Simulation summary

At the PET-OMAD-S (machine-learned potential) level, hexagonal tungsten diphosphide (P6_3/mmc, hexagonal) shows a lowest ω_opt(Γ) (< 0 if imaginary) of 71.63 cm⁻¹.
According to PBE, tetragonal Sr3V4In (I4/mcm, tetragonal) has a mean atomic volume of 29.5 Å3/atom.
According to GW (G0W0 from LDA), TlAu3O2 (P-3m1) has a calculated band gap of 1.30 eV.
At the PBEsol level, tetragonal Hf2ZrTiSe8 (I-42m, tetragonal) shows a volumetric mass density of 6.807 g/cm³, a nearest-neighbor distance averaged over all atoms of 2.555 Å, an a of 6.420 Å, a unit cell dimension c of 13.35 Å and an average Se-site bond length (first coordination sphere) of 2.614 Å.
According to PET-MAD-S 1.6 (machine-learned potential), orthorhombic HfZrH4 (Imma, orthorhombic) (remark: doubtful: it relaxed to a cell whose proportions differ from the given one's by over 8%) has a compression modulus of 105 GPa.
According to r²SCAN, Ru2PtAg (P3m1) (-3% biaxial strain in the (0001) plane) has a mean atomic volume of 14.3 Å3/atom.
According to PBEsol, PbSiGe2 (P-4m2) has a mean atomic volume of 25.9 Å3/atom.
At the PBEsol level, orthorhombic Fe14CoNi (Cmmm, orthorhombic) (+2% isotropic strain within the (001) plane) shows a net magnetic moment μ of 2.24 μ_B/atom.
At the LDA level, rhombohedral Mo2S3Se (R3m, rhombohedral) shows a calculated band gap of 0.64 eV. When Mo2S3Se (alloy, P63/mmc) is measured, the optical gap is 1.79 eV (1 layer, photoluminescence).
According to GW (G0W0 from LDA), B1 zinc monoxide (+1% isotropic strain within the (111) plane) has a calculated band gap of 2.21 eV. In the lab, unstrained ZnO (P63mc) shows a band gap of 3.4 eV (298 K).
According to PBEsol, rhombohedral BaSrO2 (R-3m, rhombohedral) (shear strain of +2.25% between the [0001] and [11-20] directions) has a lowest ω_opt(Γ) (< 0 if imaginary) of 78.52 cm⁻¹.
According to PBE, rhombohedral RuCo3Si4 (R3, rhombohedral) (+2% isotropic strain within the (0001) plane) has an a of 6.510 Å, a unit cell dimension c of 7.749 Å, a volumetric mass density of 6.835 g/cm³, a nearest-neighbor distance averaged over all atoms of 2.325 Å, a minimum first-shell distance around Co of 2.300 Å and a longest Co bond length in the first coordination shell of 2.839 Å.